With PBE, we obtain for Cs2 Gd1 I6 Rb1 (#159) a mean atomic volume of 60.5 Å3/atom.
With r²SCAN, we obtain for La2 Lu1 Ni1 O6 (#14) a heat of formation of -3.06 eV/atom.
Calculations on Ni1 O6 Sr2 Ta1 (#87) with HSE06 yield a calculated electronic band gap of 1.17 eV.
With r2SCAN+U, we obtain for KTl2CrF6 (Fm-3m) a calculated electronic band gap of 3.32 eV.
Calculations on B2 Ni1 W2 (#71) with PBE yield a crystal density of 14.28 g cm⁻³, an energy above the convex hull of competing phases of -33 meV/atom, a cohesive energy of 7.25 eV/atom and a total DOS at the Fermi energy of 0.32 per eV per atom.
Calculations on Mn2Th3N6 (I4/mmm) with r²SCAN yield a highest magnetic moment on any atom of 2.97 Bohr magnetons, a μ_0M of 0.00 T and an energetic preference for ferromagnetism over the lowest-lying alternative ordering of -205.4 meV per magnetic atom.
With r2SCAN+rVV10, we obtain for Tl2TeSe4 (C2/m) a shear modulus μ of 11.2 GPa and a Young's modulus of 29.8 GPa.
With DD-RSH-CAM, we obtain for CsCl-type KCl a calculated minimum direct energy gap less the fundamental gap with the dielectric-dependent range-separated hybrid DD-RSH-CAM of 0.25 eV.
With PBE, we obtain for Cl7 Na1 Ni1 Ti1 (#12) a crystal density of 1.96 g cm⁻³, an energy above the convex hull of competing phases of 89 meV/atom and a cohesive energy of 3.42 eV/atom.
With r2SCAN+rVV10, we obtain for Cd1 Fr2 Po4 Sn1 (#121) a mean atomic volume of 42.6 Å3/atom.
With r2SCAN+rVV10, we obtain for Cl4 Li2 V1 (#74) a heat of formation of -1.96 eV/atom.
With r2SCAN+U+rVV10, we obtain for Cr1 Cs2 F4 (#14) a mean atomic volume of 21.2 Å3/atom.
Calculations on ordered CdGa₀.₇₅Al₁.₂₅S₄ (#82) with r2SCANh yield a heat of formation of -1.07 eV/atom.
With PBE, we obtain for ZrPdSi (Pnma) a mean atomic volume of 16.6 Å3/atom.
With r2SCAN+U+V, we obtain for Cl6 Cr1 Mn2 (#58) (element: Cr) an average Hubbard interaction ⟨U⟩ by the linear-response (LR) method at the r2SCAN level of 5.54 eV and a mean linear-response V (metal–ligand, r2SCAN) of 0.33 eV.
With r²SCAN, we obtain for ordered Mg₀.₄Zn₀.₆S (#5) a net magnetization of 0.00 μ_B/atom.
With r²SCAN, we obtain for Pt1 Sb1 Tm1 (#216) a heat of formation of -1.37 eV/atom.
Calculations on Ag1 B1 Be2 S4 (#121) with HSEsol yield a calculated electronic band gap of 3.10 eV.
With PBE, we obtain for HfRe2 (Fd-3m) a calculated electronic band gap of 0.00 eV. Experimentally, HfRe2 (P63/mmc) has a band gap of 0 eV (a metal, no gap).
With PBE, we obtain for Sb2O3 (Cmcm) a heat of formation of -1.25 eV/atom. When Sb2O3 (β, cubic, Fd-3m) is measured, the formation enthalpy is -721 kJ/mol, or -1.49 eV/atom.
Calculations on Co2 F7 (#1) with r2SCANh yield a heat of formation of -2.00 eV/atom.
With r²SCAN, we obtain for As1 Fe1 Li1 (#62) a highest magnetic moment on any atom of 2.91 Bohr magnetons, a μ_0M of 0.00 T, a magnitude of the spin polarization at the Fermi level of 0.0 % and an energetic preference for ferromagnetism over the lowest-lying alternative ordering of -189 meV per magnetic atom.
With r2SCAN+U, we obtain for Ca1 Ni3 O4 (#223) a net magnetization of 0.00 μ_B/atom.
Calculations on Eu4 H2 O3 (#164) with PBE yield a highest magnetic moment on any atom of 6.59 Bohr magnetons, a μ_0M of 2.35 T, a magnitude of the spin polarization at the Fermi level of 85 % and an energetic preference for ferromagnetism over the lowest-lying alternative ordering of 7 meV per magnetic atom.